DFT results

* AuInTe4 [P-1]: DFT (PBEsol) density of states within about 0.4 eV of the Fermi level 0.493 states/eV per atom, shear modulus (Hill average) 19.03 GPa, Young's modulus (Hill average) 50.66 GPa, Poisson's ratio (Hill average) 0.331, longitudinal speed of sound in a polycrystal 3.020 km/s, transverse speed of sound in a polycrystal 1.518 km/s
* yttrium hexaboride [Pm-3m], yttrium-site tantalum, 1/4 substitution: hybrid DFT (HSE06) density of states within about 0.4 eV of the Fermi level 0.136 states/eV per atom
* Sc4CBi2 [I4/mmm]: DFT (r2SCAN) density of states within about 0.4 eV of the Fermi level 0.723 states/eV per atom
* Nb5WPtAl [Pmm2]: vdW-DF density of states within about 0.4 eV of the Fermi level 1.155 states/eV per atom
* TiMn2Al [P4/mmm]: DFT (PBEsol) density of states within about 0.4 eV of the Fermi level 0.711 states/eV per atom, spin polarisation near the Fermi level -53.38 %, largest spin moment on one atom 1.704 μB
* BaSrZn2 [R3m]: hybrid DFT (HSE06) density of states within about 0.4 eV of the Fermi level 0.823 states/eV per atom
* CoPt3 [Pm-3m], Re substituting for Co, 1 in 8: DFT (LDA) density of states within about 0.4 eV of the Fermi level 1.383 states/eV per atom, spin polarisation near the Fermi level -37.71 %, net spin moment of the cell 17.85 μB, largest spin moment on one atom 1.895 μB
* Ag2Al [P2/m]: DFT (r2SCAN) density of states within about 0.4 eV of the Fermi level 0.226 states/eV per atom
* L12 Ni3Ge [Pm-3m]: DFT (PBEsol) density of states within about 0.4 eV of the Fermi level 0.686 states/eV per atom
* ZrTiV2N4 [R-3m]: DFT (PBEsol) density of states within about 0.4 eV of the Fermi level 0.622 states/eV per atom, shear modulus (Hill average) 168.5 GPa, Young's modulus (Hill average) 426.9 GPa, elastic constant C11 510.2 GPa, elastic constant C12 181.4 GPa, elastic constant C13 217.6 GPa
* Sc3ZrSn2 [P-4m2], neutral zirconium vacancy, simulation box of 24 atoms: hybrid DFT (HSE06) (remark: doubtful: the average over energy may be far from the value at the Fermi level itself, and can even change the other way) density of states within about 0.4 eV of the Fermi level 0.581 states/eV per atom
* Cu2HgSnS2Te2 [Fmm2], Zn substituting for Hg, 1 in 4: r2SCAN+SOC density of states within about 0.4 eV of the Fermi level 0.137 states/eV per atom
* L12 Fe3Pt, iron-site antimony, 1/24 substitution: DFT (r2SCAN) (remark: doubtful: the cells may differ in a second way, such as a distortion that only some of them made, so their differences needn't come from the stated change) density of states within about 0.4 eV of the Fermi level 0.710 states/eV per atom, spin polarisation near the Fermi level -67.92 %, net spin moment of the cell 71 μB, largest spin moment on one atom 3.250 μB
* Cu3Mo2O9 [P-1]: DFT (PBEsol) (remark: doubtful: the cells may be in different spin or electronic states, so their differences needn't come from the stated change) density of states within about 0.4 eV of the Fermi level 0.226 states/eV per atom, spin polarisation near the Fermi level -10.40 %, largest spin moment on one atom 0.502 μB; vs experimental value: Cu3Mo2O9 (monoclinic P2_1/m, P21/m): ordered moment = 0.74 μB (for Cu, 1.6 K, neutron powder diffraction)
* iron disilicide [P4/mmm], iron-site ruthenium, 1/8 substitution: TM density of states within about 0.4 eV of the Fermi level 0.386 states/eV per atom
* RhZn7 [Fm-3m], neutral zinc vacancy (next to 12 Zn), simulation box of 32 atoms: DFT (LDA) density of states within about 0.4 eV of the Fermi level 0.366 states/eV per atom
* marcasite-type ruthenium dinitride, ruthenium-site indium, 1/8 substitution: DFT (r2SCAN) density of states within about 0.4 eV of the Fermi level 0.319 states/eV per atom
* WTi2VC4 [R-3m], tungsten-site zirconium, 1/4 substitution: hybrid DFT (HSE06) density of states within about 0.4 eV of the Fermi level 0.285 states/eV per atom
* HfTiGe [P31m], neutral Ge vacancy (next to 6 Hf and 3 Ti), 27-atom cell: rev-vdW-DF2 density of states within about 0.4 eV of the Fermi level 0.758 states/eV per atom
* YScSe2 [P4/mmm], neutral scandium antisite on the selenium site (next to 4 Sc and 2 Y), simulation box of 32 atoms: hybrid DFT (HSE06) density of states within about 0.4 eV of the Fermi level 0.456 states/eV per atom
* W3Mo [C2/m], neutral molybdenum vacancy, simulation box of 32 atoms: DFT (PBEsol) density of states within about 0.4 eV of the Fermi level 0.525 states/eV per atom
* Hf5Si3 [P63/mcm], silicon-site cobalt, 1/12 substitution: mBEEF density of states within about 0.4 eV of the Fermi level 0.573 states/eV per atom
* Ti2RuNiGe2 [Pmn21], germanium-site indium (next to 1 Ni, 3 Ru and 5 Ti), 1/8 substitution: r2SCAN+SOC density of states within about 0.4 eV of the Fermi level 0.651 states/eV per atom
* Nb3Mo3Al2C4 [P3m1]: SCAN density of states within about 0.4 eV of the Fermi level 0.522 states/eV per atom
* SnSi5C3Ge3 [Pmm2]: GFN1-xTB (tight binding) density of states within about 0.4 eV of the Fermi level 0.107 states/eV per atom
* Ba2Ru3O10 [C2/m]: DFT (r2SCAN) density of states within about 0.4 eV of the Fermi level 0.572 states/eV per atom
* Ti3GaC [R-3m], Al substituting for Ga, 1 in 7: hybrid DFT (HSE06) density of states within about 0.4 eV of the Fermi level 0.449 states/eV per atom
* Hf3Ge2 [P4/mbm], hafnium-site lanthanum (4-fold site), 1/18 substitution: mBEEF density of states within about 0.4 eV of the Fermi level 0.647 states/eV per atom
* ScCu6Si2 [P4/mmm], neutral silicon vacancy, simulation box of 36 atoms: hybrid DFT (HSE06) density of states within about 0.4 eV of the Fermi level 0.289 states/eV per atom
* VCo6Ge6 [P6/mmm]: DFT (r2SCAN) density of states within about 0.4 eV of the Fermi level 0.682 states/eV per atom, spin polarisation near the Fermi level -38.96 %, largest spin moment on one atom 2.061 μB
* Sc2TaRh9 [P4/mmm], neutral tantalum vacancy, simulation box of 48 atoms: r2SCAN+SOC density of states within about 0.4 eV of the Fermi level 0.889 states/eV per atom
* Sc4Sb3Se [Pmm2], neutral scandium antisite on the antimony site (site 1 of 3), simulation box of 32 atoms: DFT (PBEsol) density of states within about 0.4 eV of the Fermi level 0.639 states/eV per atom